Computed values

Calculations on LiAg3H4F8 in R-3m (at 3 GPa) with PBEsol yield an a-axis length of 6.865 Å, a density of 4.351 g/cm^3, a mean nearest-neighbour (NN) spacing of 1.412 Å, a smallest first-neighbour distance of hydrogen of 1.119 Å, a largest H–ligand distance in the first coordination shell of 1.145 Å and a ΔV/V$_0$ of -6.112 %. Calculations on a sheet of InTe with HSE06@PBE yield a VBM depth below vacuum of 5.74 eV. With PBEsol, we obtain for a 2D sheet of YNbSe$_6$ a calculated VBM–CBM gap of 0.00 eV. With r2SCAN, we obtain for a sheet of HfTiS4 (on the lattice of HfTiSe4) a VBM depth below vacuum of 6.73 eV. With r2SCAN, we obtain for HfMg in Cmcm a density of 7.669 g/cm^3, a mean nearest-neighbour (NN) spacing of 2.899 Å, an a-axis length of 3.107 Å, a length of lattice vector b of 12.25 Å, a lattice parameter c of 4.613 Å and a mean Mg-site bond distance (CN = 11) of 3.138 Å. Calculations on BaPbTi$_2$O$_6$ in P4/mmm with PBE yield a cell volume per atom of 12.8 A^3/atom. When NaMgF3 (Cmcm) is measured, the bulk modulus is 54 GPa (powder, high-pressure XRD equation of state extrapolated to zero pressure). With PET-MAD-S 1.6 (machine-learned potential), we obtain for CaIrO3-type sodium magnesium fluoride (Cmc2₁ starting structure) a B$_0$ of 73 GPa. Calculations on Ti$_3$Ta$_5$C$_4$ in P3m1 (-1.5% strain applied along the [0001] axis) with PBE yield an elastic strain energy of 3.402 meV atom⁻¹ and a uniaxial tensile stress (negative in compression) of -5.556 GPa. Calculations on orthorhombic SrCuO$_2$ (under biaxial strain of -1.5% in the (001) plane, other dimensions fixed) with PBE yield a DOS within ~0.2 eV of E$_F$ of 0.173 states/eV per atom and an elastic strain energy of 5.213 meV atom⁻¹. With LDA, we obtain for L11 NiCu in R-3m a mean carrier speed at the Fermi energy of 3.653 10⁵ m/s. With Stillinger-Weber (force field), we obtain for Zn3SSeTe in P3m1 a Voigt–Reuss–Hill shear modulus of 35.59 GPa, an E$_{VRH}$ of 94.71 GPa, an elastic tensor component C$_{11}$ of 163.0 GPa, an elastic tensor component C$_{12}$ of 80.63 GPa, an elastic tensor component C$_{13}$ of 59.76 GPa and an elastic tensor component C$_{33}$ of 126.1 GPa. Calculations on antiperovskite Sc3InC in Pm-3m with PBEsol yield a Voigt–Reuss–Hill shear modulus of 87.78 GPa, an E$_{VRH}$ of 206.2 GPa, an elastic tensor component C$_{11}$ of 230.8 GPa, an elastic tensor component C$_{12}$ of 42.95 GPa, an elastic tensor component C$_{44}$ of 83.92 GPa and a ν$_{VRH}$ of 0.174. With PBE, we obtain for Ba$_3$Ti$_2$PbO$_9$ in Amm2 (under 4 GPa) a CBM effective mass of 0.48 m0. Calculations on MgHgS$_2$ in P4/mmm with PBE yield a lowest zone-center optical phonon frequency (negative if imaginary) of 71.29 cm⁻¹. Measurements on unstrained AlSb (zincblende, F-43m) find a band gap of 1.6 eV (0 K). With GW (G0W0@PBE), we obtain for AlSb in F-43m (+3% biaxial strain in the (111) plane) a calculated VBM–CBM gap of 1.14 eV. Calculations on FeCoPt$_2$ in Pmmm with SevenNet-0 (machine-learned potential) yield a cell volume per atom of 13.5 A^3/atom.